Calculated properties

Within r²SCAN, rhombohedral BiCa2SbO6 [R-3, No. 148] is found to have a me* of 0.59 mₑ. Within BEEF-vdW, PtTl2F6 [P-3m1] is found to have a formation energy of -1.8 eV per atom. Within rev-vdW-DF2, tetragonal Sn2InPd3 [P4mm, No. 99] is found to have a formation energy of -0.4 eV per atom. monoclinic GaKSiS4 [C2, No. 5] was studied in GGA-PBEsol, where its V/N equals 25 Å3/atom. Within r²SCAN, GaAl6NAs6 [Cm] (-1.2% uniaxial strain along [100]) is found to have a me* of 0.18 mₑ. Within HSE, Ta8Co [I4/mmm] (-1% biaxial strain in the (001) plane) is found to have an average DOS within approximately ±0.2 eV of the Fermi level of 0.648 states/eV per atom, an E_strain of 2.958 meV per atom and an avg. in-plane stress (+ = tension) of -3.118 GPa. LiCdInSe3 [Cm] (+3% biaxial strain in the (010) plane, other dimensions held) was studied in PBEsol+D3(BJ) (remark: doubtful), where its orientationally averaged effective hole mass (harmonic average) equals 0.423 mₑ. Within HSEsol, cubic Zn7Ta [Fm-3m, No. 225] (+1.5% strain applied along the [111] axis) is found to have a calculated Eg of 0.0 eV. hexagonal PbBa2Br3I3 [P-62c, No. 190] was studied in HSE, where its density equals 5.648 g/cc, its average nearest-neighbor distance equals 3.327 Å, its unit cell dimension a equals 8.572 Å and its unit-cell edge length c equals 10.19 Å. tetragonal SnPt2Sr5 [I4/mcm, No. 140] was studied in GGA-PBEsol, where its minimum optical phonon frequency ω_min at the Γ point (imaginary modes negative) equals 53.39 cm-1. Within GGA-PBEsol, orthorhombic BiAu2Sr2 [Immm, No. 71] is found to have an average DOS within approximately ±0.2 eV of the Fermi level of 0.434 states/eV per atom. Pd3Ta2S8 [P-3m1] was studied in r2SCAN+D3(BJ), where its density equals 4.995 g/cc, its average nearest-neighbor distance equals 2.287 Å, its unit cell dimension a equals 7.209 Å, its unit-cell edge length c equals 6.926 Å and its average Ta-site bond length (4 nearest neighbors) equals 2.274 Å. NiAs-type IrSn [P63/mmc] (at 12 GPa) was studied in MACE-MPA-0 (machine-learned potential), where its V/N equals 19 Å3/atom. As measured, IrSn (P63/mmc) at ambient pressure has a volume of 19.05 Å³/atom (diffraction). Within r²SCAN, tetragonal VCaO2H [P4/mmm, No. 123] is found to have a net spin moment of 0.0 μB per atom. L12 GaFe3 [Pm-3m, No. 221] was studied in PBEsol+SOC, where its net spin moment equals 1.7 μB per atom. HfSeHBr [R3m] was studied in LDA, where its orientationally averaged effective hole mass (harmonic average) equals 0.671 mₑ, its G_VRH equals 33.29 GPa, its polycrystalline Young's modulus (Hill) equals 82.43 GPa, its c11 equals 179.8 GPa and its c12 equals 47.54 GPa. Pb2SnHg2Te5 [R3m] was studied in AM05, where its average DOS within approximately ±0.2 eV of the Fermi level equals 0.208 states/eV per atom. tetragonal Cu6CaAs2 [P4/mmm, No. 123] (shear strain of +1.12% between the [110] and [001] directions) was studied in r²SCAN (remark: doubtful: the k-mesh, or the interpolation on it, may be too coarse), where its min. As–1NN distance equals 2.397 Å and its first-shell As bond distance (max.) equals 2.402 Å. Pd2AuTe6 [P-31m] was studied in OFR2, where its average DOS within approximately ±0.2 eV of the Fermi level equals 0.514 states/eV per atom. Within r²SCAN, tetragonal Mo2Co4VTa [P-4m2, No. 115] is found to have an average DOS within approximately ±0.2 eV of the Fermi level of 1.190 states/eV per atom. Within MACE-MPA-0 (machine-learned potential), orthorhombic MoTa4Hf [Amm2, No. 38] is found to have a bulk modulus B0 of 182 GPa. anti-K2NiF4-type Ca4As2O was studied in HSE, where its V/N equals 23 Å3/atom. monoclinic SnZn2Ba2 [C2/c, No. 15] was studied in SevenNet-0 (machine-learned potential), where its G_VRH equals 7.52 GPa, its polycrystalline Young's modulus (Hill) equals 20.66 GPa, its isotropic Poisson ratio (VRH) equals 0.374, its longitudinal acoustic velocity (polycrystalline average) equals 2.607 km/s, its transverse elastic wave velocity in the polycrystal equals 1.170 km/s and its elastic Debye temperature θD equals 124.2 K. orthorhombic InNi2Co2U [C2221, No. 20] was studied in HSE, where its average DOS within approximately ±0.4 eV of the Fermi level equals 0.479 states/eV per atom.